Calculated properties

Within r²SCAN, orthorhombic IrCoTi2Zr2Si4 in C222 is found to have a volumetric mass density of 6.798 g/cm3, an avg. NN distance r_NN of 2.476 angstrom, a unit-cell parameter a of 5.431 angstrom, a unit-cell edge length b of 10.63 angstrom, a unit cell dimension c of 5.427 angstrom and a mean distance d_avg of the 8 nearest atoms from the Ti site of 2.579 angstrom.

Within GGA-PBEsol, cubic CoMn2Ge in F-43m ((001) biaxial strain, ε = -1%) is found to have an electronic DOS in a window of about ±0.2 eV centered on the Fermi energy of 0.814 states/eV per atom, a mean magnitude of the group velocity on the Fermi surface of 1.250 10⁵ m/s, a spin polarization near the Fermi level of 96.92 %, a maximum local spin moment of 2.614 μB, a strain energy per atom of 1.254 meV per atom and a mean in-plane normal stress in the tension-positive convention of -1.892 GPa.

tetragonal GaGe2Sb in I-42d was studied in PET-OMat-S (machine-learned potential) (remark: without LO-TO splitting), where its highest Γ-point phonon frequency equals 253 cm^-1.

monoclinic Nb3CuO8 in C2/c was studied in MACE-MPA-0 (machine-learned potential) (remark: without LO-TO splitting), where its highest Γ-point phonon frequency equals 794 cm^-1.

Within AM05, cubic Al4SbBi3 in P-43m (remark: doubtful: the gap is so narrow that the bands may be crossed or inverted) is found to have a calculated band-gap energy of 0.1 eV.

monoclinic Ba3SiSe2S2O in Cm was studied in r²SCAN, where its average electronic part of the relative permittivity equals 4.430 and its mean long-wavelength refractive index equals 2.105.

hexagonal Ta4GeC2P in P-6m2 was studied in r²SCAN, where its ab-plane electron-phonon resistivity at 300 K equals 22.45 μΩ-cm, its ρ_ph(300 K) along c equals 20.42 μΩ-cm, its EPC constant λ equals 0.379 and its electronic mean free path at T = 300 K equals 8.868 nm.

Within r2SCAN+D3(BJ), ZrPb2S5Se in P3m1 (on the lattice of ZrSn2S5Se) is found to have a calculated band-gap energy of 0.0 eV.

Within DFT-LDA, tetragonal BaCsCl3 in P4/mbm (remark: doubtful: it includes the strain energy of another functional's geometry) is found to have a ΔE_f of -2.4 eV/atom.

Within LDA+SOC, tetragonal BeNaAs in P4/nmm (remark: doubtful) is found to have an electron effective mass of 0.46 m₀.

TiCrSe2 in P-31m was studied in PBEsol+DMFT, where its largest lasting magnetic moment of any d shell in the paramagnetic regime equals 3.776 μB and its largest unscreened (instantaneous) d-shell local moment equals 3.963 μB.

cubic AlNiRuNb in F-43m was studied in r2SCAN+rVV10, where its ΔE_f equals -0.5 eV/atom.

Within HSE, tetragonal AgPt3Ru2 in P4/mmm (with the lattice vectors of Ru2Ni3Ag) is found to have a calculated band-gap energy of 0.0 eV.

Within HSE, MgTa3B8 in P6/mmm is found to have an elastic constant C33 of 421.9 GPa, an elastic constant C44 of 174.7 GPa, a Voigt-Reuss-Hill Poisson ratio ν_VRH of 0.178, a longitudinal acoustic velocity (polycrystalline average) of 7.360 km/s, a S-wave velocity of the polycrystalline material of 4.608 km/s and a θ_D from elastic constants of 720.9 K.

Within GGA-PBEsol, tetragonal Pb2GeSn in P-4m2 is found to have a calculated band-gap energy of 0.0 eV.

Within SCAN+rVV10, tetragonal Zn2SiO4 in I-42d (at p = 9 GPa) is found to have a calculated minimum vertical band gap of 3.595 eV. In experiments on Zn2SiO4 (willemite, R-3) at ambient pressure, the band gap is 5.4 eV.

ilmenite CdSnO3 in R-3 (+1.5% uniaxial strain along [11-20]) was studied in r²SCAN, where its lowest q = 0 optical phonon frequency ν_opt (minus sign if imaginary) equals 107.7 cm^-1, its average electronic part of the relative permittivity equals 4.360 and its mean long-wavelength refractive index equals 2.088.

rhombohedral CoCN2 in R-3m was studied in GGA-PBEsol, where its calculated band-gap energy equals 0.0 eV.

tetragonal CaSr4S5 in I4/mmm was studied in SOGGA11, where its calculated band-gap energy equals 2.6 eV.

monoclinic CdNi4Sb in C2/m was studied in HSE (remark: doubtful), where its lowest q = 0 optical phonon frequency ν_opt (minus sign if imaginary) equals -41.82 cm^-1.

Within r²SCAN, orthorhombic NbTaAsN in Pmm2 (remark: without LO-TO splitting) is found to have a highest Γ-point phonon frequency of 515 cm^-1.

orthorhombic MnNbTa in Imma was studied in GGA-PBEsol (remark: without LO-TO splitting), where its highest Γ-point phonon frequency equals 369 cm^-1.

tetragonal CuAgTa2 in P4mm was studied in rVV10, where its electronic DOS in a window of about ±0.2 eV centered on the Fermi energy equals 0.883 states/eV per atom and its mean magnitude of the group velocity on the Fermi surface equals 3.663 10⁵ m/s.

monoclinic Ga2InScN4 in P2/m (+3% [001] uniaxial strain) was studied in optB88-vdW, where its calculated band-gap energy equals 0.5 eV.

Within HSE, monoclinic HgZn2CoMg2 in C2/m (with the lattice vectors of Mg2CoZn2Cu) is found to have an electronic DOS in a window of about ±0.2 eV centered on the Fermi energy of 0.354 states/eV per atom.

Within r2SCAN+D3(BJ), As2S3 in Pmn21 is found to have a cell volume per atom of 26 Å3/atom. Experiment gives As2S3 (P21/c) a volume of 23.38 Å³/atom (diffraction).

AlB2N3 in Cm (at 2.5 GPa) was studied in mTASK, where its calculated minimum vertical band gap equals 5.050 eV.

trigonal Ga2Li2ScCa in P-3m1 was studied in HSE (remark: without LO-TO splitting), where its highest Γ-point phonon frequency equals 400 cm^-1.

Within AM05, rhombohedral ZnCd2CaTe4 in R3m is found to have a hole eff. mass (directional harmonic avg.) of 0.390 m₀.

orthorhombic Nb in Fddd was studied in vdW-DF-cx, where its electronic DOS in a window of about ±0.2 eV centered on the Fermi energy equals 1.118 states/eV per atom and its mean magnitude of the group velocity on the Fermi surface equals 5.656 10⁵ m/s.

Within r²SCAN, cubic Cu4AgTa in F-43m is found to have an electronic DOS in a window of about ±0.2 eV centered on the Fermi energy of 0.248 states/eV per atom.

Within MS0, TiRhAg2Al8 in P422 (remark: doubtful: it includes the strain energy of another functional's geometry) is found to have a ΔE_f of -0.2 eV/atom.